Computed values

At the r2SCAN meta-GGA level, Mg4Se3S (P-43m) shows a net moment of 0.00 μB per atom. According to r²SCAN+rVV10, the gold gallium oxide AuGaO2 (R-3m, #166) has a bulk modulus of 185 GPa. According to HSE06 hybrid DFT, CsLa2ZnTe4I (I4/mcm, #140) has a calculated least direct gap of 1.76 eV. At the r²SCAN+U level, the lithium cobalt gallium oxide LiCo4GaO8 (R-3m, #166) shows a bulk modulus of 202 GPa. According to r2SCAN meta-GGA, the (100) surface of HfTiO4 (I41/amd) has a surface energy of 0.86 J/m². At the revTPSS level, intermetallic MoFe5Al2 (R-3m, #166) shows a calculated band gap of 0.00 eV. According to r²SCAN+rVV10, the (010) surface plane of Tl2SrSb4Si4O20 (Pc, #7) (alternative slab cut) (remark: may be polar) has a surface energy of 1.28 J/m². At the DFT (PBEsol) level, Nb2AlSiAs2 (P-4m2, #115) shows a bulk modulus of 155 GPa. At the Boltzmann equation in r²SCAN level, TiVO3 (R-3) (temperature: 300) (remark: without scattering by spins) shows a mean lattice thermal conductivity at 300 K by the Boltzmann equation in r2SCAN of 14.85 W/(m K), a lattice thermal conductivity in its worst direction at 300 K by the Boltzmann equation in r2SCAN of 13.91 W/(m K) and a ratio of the best direction's lattice thermal conductivity to the worst's at 300 K by the Boltzmann equation in r2SCAN of 1.20. At the r²SCANh level, TeSe (P3121, #152) shows an energy of formation of -0.01 eV per atom. According to r²SCAN+rVV10, the rubidium praseodymium indium chloride Rb2PrInCl6 (P21/c, #14) has a volume of 33.3 Å³ per atom. At the r2SCAN meta-GGA level, ScSi3C3 (C2/m) shows a bulk modulus of 178 GPa. At the Boltzmann equation in PET-MAD, on a structure that the potential relaxed and DFT didn't level, the zinc beryllium telluride ZnBe3Te4 (P-43m, #215) (temperature: 300) shows a share of the lattice thermal conductivity that is tunnelling between modes at 300 K by the Boltzmann equation in a learned potential of 0.79 %, a share of the heat-carrying phonons' scattering that is by four-phonon collisions at 300 K by the Boltzmann equation in a learned potential of 8.5 %, a free path beyond which half of the heat is carried at 300 K by the Boltzmann equation in a learned potential of 200.9 nm, a lattice thermal conductivity along a at 300 K by the Boltzmann equation in a learned potential of 26.44 W/(m K), a lattice thermal conductivity along b at 300 K by the Boltzmann equation in a learned potential of 26.44 W/(m K) and a lattice thermal conductivity along c at 300 K by the Boltzmann equation in a learned potential of 26.44 W/(m K). According to a model fitted to full electron-phonon transport (PBEsol, on bands fitted to HSE06's), titanium(IV) oxide (Pmmn, #59) (carriers: both) (remark: not converged) has a best power factor with holes, as a mean over directions, by a model fitted to full matrix elements of 11 μW/(cm K²). At the HSE06+D3 level, zirconium(II) chloride (P63/mmc, #194) shows a volume of 20.4 Å³ per atom. As measured, ZrCl2 (R3m) has a volume of 21.33 Å³/atom (diffraction). According to r²SCAN+rVV10, Mg3H4O (R-3m, #166) (temperature: 300) has a mean lattice thermal conductivity with one isotope of each element at 300 K by the Boltzmann equation in r2SCAN of 19.49 W/(m K), a share of the heat-carrying phonons' scattering that is by four-phonon collisions at 300 K by the Boltzmann equation in r2SCAN of 7.0 % and a free path beyond which half of the heat is carried at 300 K by the Boltzmann equation in r2SCAN of 24.1 nm. At the HSE06 hybrid DFT level, GeOF2 (Pna21, #33) shows a calculated least direct gap of 6.68 eV, a density of 3.04 g/cm³ and an energy above competing phases of -2 meV/atom. At the HSE06+D3 level, Li2SrSiTe4 (I-42m, #121) shows a volume of 27.7 Å³ per atom. At the r2SCAN meta-GGA level, intermetallic TiMoRe2 (Fm-3m, #225) shows an energy of formation of -0.34 eV per atom. At the r2SCAN meta-GGA level, LaNiSb2 (P4/nmm) shows an energy of formation of -0.85 eV per atom. At the phonons alone in r²SCAN, at 300 K level, Li5B6C6 (P-31m, #162) (spin-orbit: if heavy) shows a phonon-limited resistivity at 300 K of 24.09 μΩ cm and a mean free path of electrons at 300 K in r2SCAN, with any correction for spin-orbit coupling of 9.4 nm. According to r²SCAN+rVV10, Cu3GeS4 (Pmn21, #31) has a bulk modulus of 90 GPa. According to r2SCAN meta-GGA, Ca4Nd2Sn2CO (P4/mmm, #123) has a density of 4.87 g/cm³, an energy above competing phases of 23 meV/atom and a states at Fermi level of 0.08 per eV per atom. At the r²SCAN+U level, the (210) surface of WO3 (Fd-3m) shows a surface energy of 0.82 J/m². At the r2SCAN meta-GGA level, the (01-14) surface plane of scandium vanadium carbide Sc2VC2 (P-3m1, #164) shows a work function of 3.62 eV. According to r²SCAN+rVV10, In3SnO6 (R-3) has a net moment of 0.00 μB per atom. According to HSE06 hybrid DFT, In2GaAlSiTe4 (P-3m1) has a calculated band gap of 1.11 eV. According to r²SCAN+rVV10, ZnSiSe3 (Cm) has a bulk modulus of 39 GPa. According to TASK, Mg3As2 (Ia-3) has a calculated excess of the least direct gap over the band gap in TASK of 0.00 eV. At the phonons alone in r²SCAN, at 300 K level, the dysprosium copper zinc silicide DyCuZnSi2 (I-4m2, #119) shows a mean free path of electrons at 300 K in r2SCAN of 9.9 nm. At the r²SCAN+rVV10 level, trithorium tetraphosphide (I-43d, #220) shows a volume of 23.1 Å³ per atom. Experimentally, it has a volume of 22.85 Å³/atom (diffraction). According to HSE06, on the structure from r²SCANh, of the electrons alone, at long wavelengths, ordered ZnI2.5Cl0.5 (C2, #5) has a refractive index in HSE06 of 2.008 and a birefringence in HSE06 of 0.617.